Computed values

CsNaS (space group P4/nmm) was studied in PBE+D3(BJ), where its direction-averaged optical dielectric constant equals 3.915, its mean long-wavelength refractive index equals 1.979 and its optical birefringence (extraordinary minus ordinary) equals 0.001.

Within DFT-PBEsol, LaYO3 (lanthanum yttriate) (space group P-3m1) (superlattice period 2 + 2) is found to have a direction-averaged optical dielectric constant of 4.738, a mean long-wavelength refractive index of 2.177 and an optical birefringence (extraordinary minus ordinary) of -0.020.

In experiments on HfO2 (phase not stated), the electronic permittivity is 4 (refractive index squared). anatase hafnium dioxide was studied in DFT-PBE, where its direction-averaged optical dielectric constant equals 4.080.

As measured, TiO2 (I41/amd) has an electronic permittivity of 6.25 (anatase, at 600 nm), a refractive index of 2.5612 (anatase, at 589.3 nm) and a size of the birefringence of 0.073 (anatase, at 589 nm). anatase titanium(IV) oxide was studied in DFT-PBEsol, where its direction-averaged optical dielectric constant equals 6.716, its mean long-wavelength refractive index equals 2.591 and its optical birefringence (extraordinary minus ordinary) equals -0.113.

Within DFT-PBEsol, Al2PAs (space group R3m) is found to have a direction-averaged optical dielectric constant of 8.879 and a mean long-wavelength refractive index of 2.980.

BaCaNCl (space group R3m) was studied in DFT-PBE, where its direction-averaged optical dielectric constant equals 5.120 and its mean long-wavelength refractive index equals 2.263.

Experiment gives WS2 (P63/mmc) a refractive index of 3.75 (at 1550 nm, in the basal plane, spectroscopic ellipsometry). Experiment gives WS2 (3R, R3m) an electronic permittivity of 19 (in the basal plane, 298 K, derived from reflectance at 0.83 um). Within PBE+D3(BJ), WS2 (tungsten(IV) sulfide) (space group P6_3/mmc) is found to have a direction-averaged optical dielectric constant of 11.61 and a mean long-wavelength refractive index of 3.407.

HfTiO4 (hafnium titanate) (space group I-4m2) (superlattice period 1 + 1) was studied in DFT-PBE, where its direction-averaged optical dielectric constant equals 5.387.

Within DFT-PBEsol, Ba2F2BrCl (space group P2_1/m) (superlattice period 2 + 2) is found to have a direction-averaged optical dielectric constant of 3.224 and a mean long-wavelength refractive index of 1.796.

Within DFT-PBE, SiGeC6 (space group P-4m2) (superlattice period 1 + 1) is found to have a direction-averaged optical dielectric constant of 7.370 and a mean long-wavelength refractive index of 2.715.

Mg3P2 (trimagnesium diphosphide) (space group P-3m1) was studied in DFT-PBEsol, where its direction-averaged optical dielectric constant equals 9.302 and its mean long-wavelength refractive index equals 3.050.

As measured, CsCl (Fm-3m) has a refractive index of 1.534 (B1, at 589 nm, high-temperature form). As measured, CsCl (Pm-3m) has an electronic permittivity of 2.67. Within DFT-PBE, rock-salt caesium chloride is found to have a direction-averaged optical dielectric constant of 2.370, a mean long-wavelength refractive index of 1.539 and an optical birefringence (extraordinary minus ordinary) of 0.000.